Calculated properties

When Co4Li3O4F3 [#139] is calculated with DFT (PBE), the magnetic moment per atom is 0.84 μB/atom.

When Pb2SO5 [#12] is calculated with DFT (r2SCAN), the V/N is 15.7 A^3/atom. Measurements on Pb2SO5 (C2/m) find a volume of 15.61 Å³/atom (diffraction).

We ran DFT (PBEsol) on rock-salt GeS and found that its V/N is 19.0 A^3/atom. Experimentally, GeS (Pnma) has a volume of 20.48 Å³/atom (diffraction).

When AsCl3 [#148] (under 1 GPa) is calculated with r2SCAN+D3(BJ), the V/N is 26.7 A^3/atom.

When GaSn3 [Fm-3m] is calculated with revPBE (remark: doubtful: it includes the strain energy of another functional's geometry), the enthalpy of formation is 0.11 eV/atom.

We ran DFT (PBEsol) on Cu3Au-type Zn3Ti and found that its bulk modulus is 115 GPa.

We ran LAK on Y2InGaO6 [R3] (at 16 GPa) and found that its average electron effective mass is 0.39 m₀.

When NbMoN2 [P63/mmc] is calculated with DFT (LDA), the electronic DOS in a window of about ±0.2 eV centered on the Fermi energy is 0.330 states/eV per atom.